First-principles data

| Crystal | Symmetry | System | Theory | Remark | Debye temperature Θ_D from the average sound velocity [K] | experiment |
|---|---|---|---|---|---|---|
| marcasite-type FeSe₂ | #58 | - | PBEsol | - | 486.2 | Debye temperature = 366 K (calorimetric, low-temperature limit) |
| C40 VSi₂ | #181 | - | MACE-MPA-0 (machine-learned potential) | - | 797.1 | Debye temperature = 665 K (calorimetric, low-temperature specific heat) |
| cubic CoSn | #221 | - | r²SCAN | - | 173.7 | - |
| orthorhombic ordered InP₀.₇₅Sb₀.₂₅ | #38 | - | PET-MAD-S 1.6+D3(BJ) (machine-learned potential) | - | 248.3 | - |
| ZnTe | R3m | - | LDA | - | 235.4 | ZnTe (F-43m): Debye temperature = 223 K |
| trigonal InGa₅As₆ | #156 | - | r²SCAN | - | 324.7 | - |
| orthorhombic TiWO₄ | #65 | - | PBE | - | 575.2 | - |
| VMn2Tl | Fm-3m | on the lattice of VMn2Al | PBEsol | doubtful | 368.3 | - |
| monoclinic CrZrCN | #8 | - | MACE-MPA-0 (machine-learned potential) | - | 597.2 | - |
| bcc Fe | Im-3m | - | PBE | - | 470.2 | Debye temperature = 470 K (α) |
| Al2PAs | Cm | - | GFN1-xTB (tight binding) | - | 394.2 | - |
| trigonal Cd₆S₅Se | #156 | - | PBEsol | - | 212.3 | - |
| monoclinic LuInSi₂O₇ | #5 | - | PBEsol | - | 483.4 | - |
| cubic MnCrAl₂ | #225 | - | LDA | - | 541.5 | - |
| orthorhombic InGaAlP₃ | #44 | - | GFN1-xTB (tight binding) | - | 353.3 | - |
| monoclinic Nb₃CN₂ | #12 | - | PBE | - | 656.1 | - |
| tetragonal Nb₂S₅ | #139 | - | GFN1-xTB (tight binding) | - | 234.6 | - |
| Cr2Tl | I4/mmm | - | PBEsol | - | 336.5 | - |
| fcc Ni | - | - | PBEsol | - | 522.5 | Debye temperature = 477 K (compiled low-temperature limit) |
| WP | P-6m2 | - | PBE | - | 464.6 | WP (Pnma): Debye temperature = 472 K (single crystal, calorimetric, low-temperature specific heat) |
| orthorhombic Cs₂PbSnI₆ | #26 | - | LDA | - | 118.6 | - |
| AgCd2CCl | P4/mmm | - | PBE | - | 236.8 | - |
| cubic Pt₃Fe | #221 | same cell size and shape as Ni₃Fe | PBE | - | 503.0 | - |
| orthorhombic NaAuO | #67 | - | r²SCAN | - | 122.8 | - |